{"formula": "orthorhombic zinc germanium dinitride", "xc": "DD-RSH-CAM with spin-orbit coupling", "calculated band gap E_g [eV]": 3.81, "expt.": "band gap = 3.4 eV (photoluminescence)"}
{"formula": "monoclinic RbCO2N5", "sg": "Cc, #9", "xc": "r²SCAN", "V/N [Å3/atom]": 15.2, "expt.": "volume = 14.79 Å³/atom (100 K, diffraction)"}
{"formula": "orthorhombic holmium manganite", "xc": "HSE06", "remark": "4f levels left out", "calculated band gap E_g [eV]": 2.63, "expt.": "HoMnO3 (P63cm): optical gap = 1.35 eV (powder, absorption edge)"}
{"formula": "tetragonal CuNiUSi2", "sg": "I-4m2, #119", "xc": "r²SCAN", "largest atom-resolved magnetic moment [μB]": 2.19, "saturation magnetic polarisation J_s [T]": 0.00, "magnitude of the spin polarisation of the Fermi-level density of states [%]": 0.00, "lowest energy among non-FM spin configurations, referenced to FM [meV per magnetic atom]": -38}
{"formula": "rhombohedral VHSe2", "sg": "R3m, #160", "xc": "r2SCAN+rVV10", "enthalpy of formation [eV/atom]": -0.61}
{"formula": "orthorhombic Zn4Sr3Ge4(114) slab", "sg": "Immm, #71", "xc": "r²SCAN", "surface energy [J/m^2]": 0.79}
{"formula": "SrNi2Ge", "sg": "P63/mmc", "xc": "r2SCAN+rVV10", "elongation of the crystal's equilibrium form": 1, "Wulff shape flatness": 1.15, "relative area of the most exposed facet family in the Wulff construction [%]": 31, "surface energy weighted by Wulff facet area fractions [J/m^2]": 1.354, "formation energy ΔE_f for a 5 nm crystallite [eV/atom]": -0.210, "sphericity of the Wulff shape": 0.96}
{"formula": "triclinic BaMoP2O8", "sg": "P-1, #2", "xc": "r2SCAN+U", "density [g/cm^3]": 4.12, "energy relative to competing phases [meV per atom]": -21}
{"formula": "Ca3(BO3)2", "sg": "R-3c", "xc": "r²SCAN", "density [g/cm^3]": 3.13, "energy relative to competing phases [meV per atom]": -52, "cohesive energy [eV/atom]": 6.37, "expt.": "density = 3.1 g/cm³ (takedaite, measured specific gravity)"}
{"formula": "orthorhombic Sn11HfO24", "sg": "Pmmm, #47", "xc": "r²SCAN", "modulus of elasticity in shear [GPa]": 99, "Young's modulus E [GPa]": 256}
{"formula": "orthorhombic KP3O8", "sg": "Pnma, #62", "xc": "HSE06", "calculated minimum direct energy gap [eV]": 7.12}
{"formula": "orthorhombic Nd2BaS4", "sg": "Pnma, #62", "xc": "HSE06", "density [g/cm^3]": 4.77, "energy relative to competing phases [meV per atom]": -33, "expt.": "density = 4.83 g/cm³ (CaFe2O4 type, X-ray density)"}